Computed values

Calculations on Hg<sub>5</sub>STe<sub>4</sub> (Imm2) (+3% biaxial strain in the (010) plane) with GGA-PBEsol yield a volume of 33.8 Å³/atom.
Calculations on C18H10Cl2O2Se2 (P21/c) with HSE06+D3 yield a volume of 11.8 Å³/atom.
Calculations on KLiAgF6 (P-31c) with GGA-PBEsol yield a volume of 15.4 Å³/atom.
With r²SCAN+rVV10, we obtain for C<sub>10</sub>H<sub>12</sub>N<sub>2</sub> (P2<sub>1</sub>/c) (at 1 GPa) a volume of 7.8 Å³/atom. In experiments on C10H12N2 (P21/c) at ambient pressure, the volume is 9.28 Å³/atom (298 K, diffraction).
Calculations on C6ClI2N3O6 (C2) with rVV10 yield a volume of 18.3 Å³/atom.
With SevenNet-l3i5 (machine-learned potential), we obtain for AuBiOSe (P4/nmm) a volume of 19.5 Å³/atom.
Calculations on 84R-SiC (R3m) with PET-OMat-S+D3(BJ) (machine-learned potential) yield a volume of 10.3 Å³/atom. Measurements on it find a volume of 10.36 Å³/atom (diffraction).
With GGA-PBEsol, we obtain for YCu<sub>2</sub>Sn<sub>2</sub> (P4/nmm) (-1% biaxial strain in the (001) plane) a volume of 19.6 Å³/atom.
Calculations on Sc<sub>2</sub>Au<sub>4</sub>Cd<sub>3</sub> (P-3m1) with GGA-PBEsol yield a volume of 18.6 Å³/atom.
Calculations on Hf<sub>3</sub>Sc<sub>3</sub>Ru<sub>4</sub>Ir<sub>2</sub> (P4/mmm) with HSE yield a volume of 16.6 Å³/atom.
With GGA-PBEsol, we obtain for WTiCSi (R3m) a volume of 12.8 Å³/atom.
Calculations on Cr5NiSe8 (P2/m) with GGA-PBEsol (remark: doubtful) yield a volume of 17.9 Å³/atom.